1. titanium orthosilicate (Cmmm), (010)-plane biaxial strain: -2.25%: DFT-PBE (remark: without LO-TO splitting) top optical phonon 878 cm⁻¹
2. h-boron nitride (P63/mmc): rev-vdW-DF2 elastic constant C33 36.22 GPa, elastic constant C44 3.82 GPa, Poisson's ratio (Hill average) 0.226 [measured: C33 = 27 GPa (hexagonal layered, inelastic x-ray scattering), C44 = 2.52 GPa (hexagonal, pyrolytic), Poisson's ratio = 0.2 (hexagonal (h-BN))]
3. wurtzite SiGe (P63mc), +0.8% biaxial strain in the (10-10) plane: DFT-PBE theoretical smallest direct gap 0.423 eV
4. HfTiSi2 (P21/m), +3% biaxial strain in the (100) plane, other dimensions held: DFT-PBE theoretical band gap 0.00 eV